{"compound": "trigonal Ga3Al3P2As4", "space_group": "P3m1", "method": "r²SCAN", "atomic volume [A^3/atom]": 22.0}
{"compound": "MoCu2", "space_group": "Cmcm", "system": "on the lattice of TiCu2", "method": "HSEsol", "density of electronic states g(E) within roughly 0.4 eV on either side of the Fermi level [states/eV per atom]": 0.580}
{"compound": "MgRhZn", "space_group": "Imma", "method": "SCAN", "formation enthalpy [eV atom⁻¹]": -0.48}
{"compound": "Y3Zr3Sb2As4", "space_group": "P-1", "method": "BLYP", "density of electronic states g(E) within roughly 0.4 eV on either side of the Fermi level [states/eV per atom]": 0.459}
{"compound": "MgHfZn", "space_group": "I4mm", "method": "HSE", "density of electronic states g(E) within roughly 0.2 eV on either side of the Fermi level [states/eV per atom]": 0.508, "average v_F [10⁵ m/s]": 4.863, "Hill-averaged shear modulus G_H [GPa]": 44.21, "aggregate Young's modulus Y (VRH) [GPa]": 110.1, "elastic stiffness c11 [GPa]": 112.5, "elastic stiffness c12 [GPa]": 56.49}
{"compound": "trigonal Hf3NbGa2N2", "space_group": "P3m1", "method": "HISS", "density of electronic states g(E) within roughly 0.2 eV on either side of the Fermi level [states/eV per atom]": 0.343}
{"compound": "LaYO3", "space_group": "P2/m", "method": "GGA-PBEsol", "atomic volume [A^3/atom]": 14.7}
{"compound": "orthorhombic Ga2BN2P", "space_group": "Imm2", "method": "PET-OMat-S (machine-learned potential)", "atomic volume [A^3/atom]": 11.9}
{"compound": "orthorhombic In3Ga2P4As", "space_group": "Imm2", "system": "under biaxial strain of -1% in the (001) plane", "method": "GGA-PBEsol", "remark": "without LO-TO splitting", "highest phonon wavenumber at q = 0 (without LO–TO splitting) [1/cm]": 350}
{"compound": "LuCuAl", "space_group": "P63/mmc", "method": "BEEF-vdW", "formation enthalpy [eV atom⁻¹]": -0.37}
{"compound": "orthorhombic Y3GaSe2", "space_group": "Immm", "method": "GGA-PBEsol", "atomic volume [A^3/atom]": 23.6}
{"compound": "SrLuZn2Si2", "space_group": "P-3m1", "method": "optB88-vdW", "atomic volume [A^3/atom]": 21.3}
{"compound": "monoclinic RbTlPdF3Br", "space_group": "Pm", "system": "under biaxial strain of +2% in the (001) plane", "method": "PET-OMat-S (machine-learned potential)", "atomic volume [A^3/atom]": 24.9}
{"compound": "orthorhombic Ti2MnIn", "space_group": "Cmmm", "method": "DFT-LDA", "density of electronic states g(E) within roughly 0.4 eV on either side of the Fermi level [states/eV per atom]": 0.635}
{"compound": "monoclinic AlNb4", "space_group": "C2/m", "method": "HSE", "formation enthalpy [eV atom⁻¹]": -0.13}
{"compound": "KRbS", "space_group": "P63/mmc", "method": "MACE-MPA-0 (machine-learned potential)", "remark": "without LO-TO splitting", "highest phonon wavenumber at q = 0 (without LO–TO splitting) [1/cm]": 167}
{"compound": "monoclinic Mg2ZnCdSe4", "space_group": "Cm", "system": "under biaxial strain of +2% in the (010) plane", "method": "DFT-LDA", "E_strain [meV per atom]": 5.774, "direction-averaged in-plane stress σ_ip (positive for tension) [GPa]": 1.808}
{"compound": "orthorhombic Al2InGaPSb3", "space_group": "Amm2", "method": "MACE-MPA-0 (machine-learned potential)", "polycrystalline P-wave velocity [km s⁻¹]": 4.181, "transverse sound velocity v_t of the polycrystalline aggregate [km s⁻¹]": 2.220, "θ_D^el [K]": 240.4}
{"compound": "tetragonal BaRh2AsP", "space_group": "I4mm", "method": "DFT-LDA", "density of electronic states g(E) within roughly 0.2 eV on either side of the Fermi level [states/eV per atom]": 0.619}
{"compound": "tetragonal MgMoRu2", "space_group": "P4/mmm", "method": "PET-OMat-S (machine-learned potential)", "elastic stiffness c44 [GPa]": 89.06, "isotropic Poisson ratio (VRH)": 0.271, "polycrystalline P-wave velocity [km s⁻¹]": 5.673, "transverse sound velocity v_t of the polycrystalline aggregate [km s⁻¹]": 3.180, "θ_D^el [K]": 426.8}
{"compound": "orthorhombic IrPt2Ag", "space_group": "Pmmm", "method": "PET-OMat-S (machine-learned potential)", "atomic volume [A^3/atom]": 15.7}
{"compound": "β-Si3N4", "space_group": "P63/m", "system": "+2% uniaxial strain along [0001]", "method": "PET-OMat-S (machine-learned potential)", "atomic volume [A^3/atom]": 10.7, "expt.": "unstrained Si3N4 (P63/m): volume = 10.39 Å³/atom (150 K, diffraction)"}
{"compound": "delafossite CuAlO2", "space_group": "R-3m", "method": "r²SCAN", "atomic volume [A^3/atom]": 9.9, "expt.": "volume = 10.04 Å³/atom (diffraction)"}
{"compound": "rhombohedral Tl2Ga2AlAs5", "space_group": "R3m", "method": "GGA-PBEsol", "formation enthalpy [eV atom⁻¹]": -0.11}